1. ordered Ge0.25Si0.75 (C2/m), 3 GPa: PET-OMat-S (machine-learned potential) average volume per atom 20.4 Å3/atom
2. AlW2 (P4_2/mnm), (110)-plane biaxial strain: +0.5%: EAM (force field) average volume per atom 16.6 Å3/atom
3. hcp cobalt: PET-OMat-S (machine-learned potential) average volume per atom 10.8 Å3/atom [expt.: volume 11.07 Å³/atom (diffraction)]
4. zinc-blende BP (F-43m): DFT (PBE) average volume per atom 11.8 Å3/atom [expt.: volume 11.68 Å³/atom (diffraction)]
5. hR3-calcium disilicide: MACE-MPA-0 (machine-learned potential) average volume per atom 22.0 Å3/atom [expt.: CaSi2 (P-3m1): volume 22.25 Å³/atom (diffraction)]
6. iron trigallide (FeGa3) (P4_2/mnm), (001)-plane biaxial strain: -1.2%: PET-OMat-S (machine-learned potential) average volume per atom 15.9 Å3/atom [expt.: unstrained FeGa3 (P42/mnm): volume 16.07 Å³/atom (diffraction)]
7. wurtzite silicon carbide, wurtzite starting geometry: PBEsol+D3(BJ) average volume per atom 10.2 Å3/atom [expt.: volume 10.34 Å³/atom (diffraction)]
8. AlGaO3 (Pm-3m): r²SCAN+rVV10 average volume per atom 9.4 Å3/atom
9. diplatinum silicide (Pt2Si) (I4/mmm), (001)-plane biaxial strain: -1%: PET-OMAD-S (machine-learned potential) average volume per atom 15.2 Å3/atom [expt.: unstrained Pt2Si (I4/mmm): volume 15.49 Å³/atom (diffraction)]
10. Al6Zr10O (P-31m), (11-20)-plane biaxial strain: -2.4%: DFT (PBE) average volume per atom 18.8 Å3/atom
11. AlGa2BP4 (Pm), (001)-plane biaxial strain: -3%: RPBE+D3 average volume per atom 17.6 Å3/atom
12. CdW6SiSe6 (P-6): GFN1-xTB (tight binding) average volume per atom 20.3 Å3/atom
13. Bi2Au3 (P-3m1): SevenNet-0 (machine-learned potential) average volume per atom 25.0 Å3/atom
14. zincblende indium(III) nitride: DFT-LDA average volume per atom 15.1 Å3/atom [expt.: InN (P63mc): volume 15.39 Å³/atom (diffraction)]
15. bismuth scandate (BiScO3) (P4mm): DFT (PBEsol) average volume per atom 14.2 Å3/atom [expt.: BiScO3 (C2): volume 13.73 Å³/atom (diffraction)]
16. Ir7V4Si2 (Pbam): DFT (PBE) average volume per atom 14.1 Å3/atom